First-principles data

1. orthorhombic TaSi2 [Fddd, orthorhombic], (001) surface, film thickness 8.7 Å: DFT-PBEsol WF 4.56 eV; vs experiment: TaSi2 (P6222): work function 4.71 eV (298 K)
2. fluorite-type Al2Cu [Fm-3m], (110) surface, 10.1 Å film: DFT-PBEsol WF 4.56 eV
3. GeSiC [P3m1], (11-20) surface, 8.3 Å film: DFT-PBE WF 4.58 eV
4. B2 NiAl [Pm-3m, cubic], (110) surface, film thickness 14.3 Å: DFT (LDA) WF 4.87 eV; vs experiment: work function 4.81 eV (CsCl structure (B2), (110) face, photoemission low-energy cutoff)
5. rocksalt InN [Fm-3m, cubic], (110) surface, film thickness 21.4 Å: DFT-PBE WF 4.41 eV
6. WMoSi4 [Cmme], (110) surface, 5.9 Å film: WC WF 4.79 eV
7. tetragonal TiNbRu2 [P4/mmm, tetragonal], (110) surface, film thickness 8.6 Å: DFT (LDA) WF 4.73 eV
8. orthorhombic LaTiO3 [Pnma, orthorhombic], (001) surface, film thickness 8.3 Å: DFT-PBE WF 2.30 eV
9. orthorhombic PtNiZn2 [Pmmm, orthorhombic], (110) surface, film thickness 6.4 Å: DFT-r2SCAN WF 4.96 eV
10. FeSe, arsenic incorporated on the selenium sublattice (AsSe) in a sheet, with 5.56% arsenic: DFT (LDA) (remark: doubtful) WF 4.38 eV
11. monoclinic Ta2NbAl9 [C2/m, monoclinic], (100) surface, film thickness 4.2 Å: DFT (LDA) WF 4.49 eV
12. WGeSi, (110) thin film, roughly 14 angstroms thick: DFT (LDA) WF 4.63 eV
13. orthorhombic ordered Hf0.5Ti0.5Si [Pmn21, orthorhombic], (100) surface, film thickness 3.7 Å: DFT-r2SCAN WF 4.18 eV
14. L12 Fe3Pt [Pm-3m, cubic], (111) surface, film thickness 8.5 Å: DFT-PBE WF 4.74 eV
15. monoclinic TiGeSi [C2/c, monoclinic], (001) surface, film thickness 8.6 Å: DFT (LDA) WF 4.09 eV
16. rhombohedral TaCu [R-3m, rhombohedral], (11-20) surface, film thickness 6.9 Å: WC WF 3.89 eV
17. Ge2SSe, neutral Ge vacancy (next to 2 S and 1 Se) in a sheet, 36-atom cell: DFT (LDA) (remark: doubtful) WF 4.95 eV
18. RuIrSi2, (110) film, about 15 Å thick: rev-vdW-DF2 WF 5.03 eV
19. B2 RuAl, (110) surface, film thickness 12.6 Å: DFT (LDA) WF 5.00 eV
20. Ag, (0001) thin film, roughly 7 angstroms thick: DFT-PBE WF 4.50 eV
21. ScS, (001) thin film, roughly 8 angstroms thick: DFT-PBEsol WF 2.87 eV
22. hexagonal CoAl [P-6m2, hexagonal], (11-20) surface, film thickness 6.8 Å: DFT (LDA) WF 4.20 eV
23. TiNiSi2 [Pmn21], (100) surface, 7.6 Å film: DFT (LDA) WF 4.46 eV
24. rhombohedral NiSe [R3m, rhombohedral], (11-20) surface, film thickness 19.7 Å: DFT-PBE WF 4.89 eV